Task: estimate the DFT (PBEsol) result for cubic palladium monosilicide in Pm-3m, No. 221.
Answer: atomic volume 14 A^3/atom
When PdSi (Pnma) is measured, the volume is 14.65 Å³/atom (diffraction).

Task: estimate the DFT (r2SCAN) result for monoclinic ZnMg2C3N6 in C2/m, No. 12.
Answer: average distance between Mg and its 6 nearest neighbours 2.191 Å and average distance between Zn and its 6 nearest neighbours 2.187 Å

Q: What does MACE-MPA-0 (machine-learned potential) give for K2CdTiO4 in I-4 (remark: doubtful: it relaxed to a cell whose proportions differ from the given one's by over 8%)?
A: The atomic volume is 19 A^3/atom.

Task: estimate the HISS result for molybdic anhydride-II in P21/m, No. 11.
Answer: computed band gap 3.9 eV
As measured, MoO3 (orthorhombic layered, Pnma) has a band gap of 3.0 eV.

Task: estimate the vdW-DF-C09 result for rhombohedral CoPtO2 in R-3m, No. 166.
Answer: wavenumber of the lowest-lying optical phonon at the Brillouin zone centre (negative if imaginary) 156.5 cm⁻¹

Q: What does vdW-DF3-opt1 give for tetragonal Ga5HfTi2 in I4mm, No. 107 (on the lattice of Sc2HfGa5)?
A: The density of states within about 0.2 eV of the Fermi energy is 0.604 states/eV per atom.

Task: estimate the HSEsol result for orthorhombic iridium monoboride in Pnma, No. 62.
Answer: computed band gap 0.0 eV

Q: What does DFT (r2SCAN) give for tetragonal Pb4C3Ge in I-42m, No. 121?
A: The theoretical density is 9.008 g/cc, the mean nearest-neighbor separation is 2.366 Å, the a-axis length is 5.596 Å, the length of lattice vector c is 11.04 Å and the mean distance between the lead site and the 3 closest atoms is 2.349 Å.